DFT results

orthorhombic yttrium scandium aluminum oxide (YScAl2O6) in #31 by DD-RSH-CAM => calculated band gap 8.70 eV
InAl3As2P2 in Pmm2 by evGW0@r2SCAN => calculated band gap 1.99 eV
monoclinic lead cadmium telluride (Pb4CdTe5) in #12, (100) surface plane, 7.7 Å thick film by vdW-DF => calculated band gap 0.62 eV
orthorhombic cadmium zinc selenide (CdZnSe2) in #31 by HSE => calculated band gap 1.79 eV [lab value: CdZnSe2 (alloy, F-43m): band gap 2.1 eV (experimental value quoted from Adachi's 2009 compilation)]
monoclinic francium cadmium iodide (FrCdI3) in #12, (001) surface plane, 12.2 Å thick film by HSE => calculated band gap 4.12 eV
orthorhombic YCo2In intermetallic in #51, (001) surface plane, 7.1 Å thick film by HISS => calculated band gap 0.00 eV
Ag3Sn4 in C2/m, (001) surface, 11.1 Å film by HSE => calculated band gap 0.00 eV
monoclinic Ba3Au4Cu2 intermetallic in #12, (110) surface plane, 8.5 Å thick film by DFT-LDA => calculated band gap 0.00 eV
(010) monoclinic CsAuClF2 surface in #12, 9.8 Å thick film by HSE => calculated band gap 2.79 eV
(010) monoclinic BiAs3Se6 surface in #11, 7.7 Å thick film by HISS+SOC => calculated band gap 1.14 eV
orthorhombic potassium sodium palladium sulfide (KNaPdS2) in #36, (010) surface plane, 22.0 Å thick film by r²SCAN => calculated band gap 0.35 eV
Hf6Sb2As, (10-10)-cut slab, ~13 Å thick, indexed on the ordered crystal's axes, outermost Hf replaced by Zr by GGA-PBEsol => calculated band gap 0.00 eV
tetragonal Hf2TiRh3 intermetallic in #123, (110) surface plane, 8.7 Å thick film by HSE => calculated band gap 0.00 eV
orthorhombic tin mercury selenide (SnHg3Se4) in #31 by rev-vdW-DF2 => calculated band gap 0.71 eV
cubic TiPtCuAl intermetallic in #216, (110) surface plane, 6.5 Å thick film by HSE => calculated band gap 0.00 eV
(11-20) trigonal CoAs2O6 surface in #162, 4.8 Å thick film by HSE (remark: not the ground state) => calculated band gap 3.48 eV